optB86b-vdW gives CsDyZnTe3 (Cmcm) an atomic volume of 35 Å³ per atom. In experiments on CsDyZnTe3 (Cmcm), the volume is 35.46 Å³/atom (153 K, diffraction).
HSEsol gives NaLuS$_{2}$ (#166) an atomic volume of 21 Å³ per atom. In experiments on NaLuS2 (R-3m), the volume is 21.49 Å³/atom (293 K, diffraction).
r²SCAN gives rhombohedral Sb2Te3 (R-3m) an atomic volume of 35 Å³ per atom. In the lab, Sb2Te3 (R-3m) shows a volume of 31.97 Å³/atom (302 K, diffraction).
OFR2 gives hcp Cd an atomic volume of 21 Å³ per atom. Experiment gives it a volume of 21.59 Å³/atom (diffraction).
vdW-DF2 gives orthorhombic LuFeO$_{3}$ (#62) an atomic volume of 12 Å³ per atom. As measured, it has a volume of 10.94 Å³/atom (diffraction).
r²SCAN gives orthorhombic perovskite ScAlO$_{3}$ an atomic volume of 9 Å³ per atom. Experimentally, it has a volume of 9.30 Å³/atom (293 K, diffraction).
r²SCAN+U predicts that NiCO$_{3}$ (#167) has an atomic volume of 9 Å³ per atom. Measurements on NiCO3 (R-3c) find a volume of 8.98 Å³/atom (diffraction).
MS2 predicts that Co2SiO4 (Pnma) has an atomic volume of 10 Å³ per atom. Experiment gives it a volume of 10.56 Å³/atom (300 K, diffraction).